Computed values

PET-OMat-S (machine-learned potential) predicts that CuIn$_3$La$_4$ in No. 25 has a volume of 31 Å^3/atom.

HSE06 hybrid DFT gives ruthenium diselenide in No. 136 a volume of 20 Å^3/atom. As measured, RuSe2 (Pa-3) has a volume of 17.42 Å³/atom (diffraction).

DFT-LDA gives Lu$_2$MgO$_6$Sn in No. 148 a volume of 12 Å^3/atom.

rVV10 predicts that Ga5Al3TeSe7 in P3m1 (-0.75% biaxial strain in the (0001) plane) has a volume of 26 Å^3/atom.

r2SCAN meta-GGA gives Ba$_2$BiLaO$_6$ in No. 12 (under uniaxial strain of -3% in the [010] direction) a volume of 17 Å^3/atom.

SevenNet-0 (machine-learned potential) predicts that ScInAl2N4 in P-4m2 (at 7.5 GPa) has a volume of 12 Å^3/atom.

r2SCAN meta-GGA gives As$_2$BiH$_3$Sr$_3$Zn$_3$ in No. 146 a volume of 20 Å^3/atom.

MACE-MPA-0 (machine-learned potential) predicts that tungsten in No. 191 has a volume of 17 Å^3/atom. In the lab, W (Im-3m) shows a volume of 15.85 Å³/atom (298 K, diffraction).